First-principles data

When HfZrAg2Cu2Al2 (space group P-4m2) is calculated with PET-OMAD-S (machine-learned potential), the V/N is 16.1 Å³ per atom. We ran PET-OMAD-S (machine-learned potential) on Mg4RhCd (space group #123) (remark: doubtful: it relaxed to a cell whose proportions differ from the given one's by over 8%) and found that its V/N is 18.4 Å³ per atom. When HfRhNiCu (space group #47) (+1.6% equibiaxial strain in (001)) is calculated with PET-OMat-S (machine-learned potential), the V/N is 14.3 Å³ per atom. When Cs4H4Se3S (space group #8) is calculated with r²SCAN, the V/N is 33.6 Å³ per atom. When CsAgHgSe2 (space group I-4m2) is calculated with LAK, the V/N is 31.3 Å³ per atom. We ran r²SCAN on MgZr2Rh (space group #99) ([110] axis strained uniaxially by +1%) and found that its V/N is 19.7 Å³ per atom. When LiAgCdSiSe3Te (space group #1) is calculated with r2SCAN+SOC, the V/N is 26.2 Å³ per atom. When AgBTe2 (space group Cc) (at 4 GPa) is calculated with PET-OMAD-S (machine-learned potential), the V/N is 21.9 Å³ per atom. When Ca2SnGeSe4 (space group P2/m) (-2.25% biaxial strain in the (001) plane) is calculated with HSE06, the V/N is 25.3 Å³ per atom. We ran r²SCAN on ordered CsCaAs0.5P0.5 (space group #99) and found that its V/N is 36.1 Å³ per atom. When Au2ZnGa2 (space group P-3m1) is calculated with MS0, the V/N is 17.3 Å³ per atom. As measured, BaSi2 (P-3m1) has a volume of 25.20 Å³/atom (diffraction). We ran HSE06 on trigonal BaSi2 (space group P-3m1) and found that its V/N is 25.4 Å³ per atom.